Compound, Space group, Case, Method, Remark, Result, experimental value
MnHf2, No. 227, -, r2SCAN meta-GGA, -, density of states within about 0.4 eV of the Fermi level 0.791 states/eV per atom, -
WC-type ZrS(11-20) surface, No. 187, 5.2-Å-thick slab, GGA-PBE, -, mean distance to the nearest neighbour 2.588 Å; distance between the film's outermost nuclei 3.703 Å; shortest distance between two atoms 2.576 Å, -
SnGeCSi5, No. 1, "neutral Ge_C center, 32-atom supercell", r2SCAN meta-GGA, -, mean outward shift of the defect site's first shell of neighbours 0.368 Å; largest shift of a host atom 0.374 Å, -
cubic GaP, -, -, HSE06 hybrid DFT, -, theoretical band gap 2.26 eV, "band gap 2.34 eV (zinc blende, 10 K)"
tetragonal SnO, -, -, DFT-LDA, -, density of states at the Fermi level 0.060 states/eV per atom, -
ZnHgSSe(11-20) surface, No. 160, 4.1-Å-thick slab, DFT-LDA, -, theoretical band gap 2.09 eV, -
AlBP2, No. 12, -, GGA-PBEsol, -, density of states within about 0.2 eV of the Fermi level 0.087 states/eV per atom, -
GeP, C2/m, -, PBE0@PBE, -, theoretical smallest direct gap 1.349 eV, band gap 0.9 eV
AlGa2As3, No. 156, "neutral Ga_Al center, pure-element reservoirs, 24-atom supercell", vdW-DF, doubtful: it includes the strain energy of another functional's geometry, formation energy 0.57 eV, -
AlMg3Si8, No. 166, -, GGA-PBEsol, -, bulk modulus 69 GPa, -
Al6SbPAs4, No. 8, -, PET-MAD-S 1.6 (machine-learned potential), -, energy of mixing from Al3PAs2 and Al3SbAs2 in the Imm2 structure 12.50 meV/atom, -
SiO2, No. 1, -, GGA-PBEsol, -, theoretical widest gap near the Fermi level 5.664 eV; theoretical gap between filled and empty levels 5.664 eV, SiO2 (phase not stated): band gap 9.0 eV (indirect)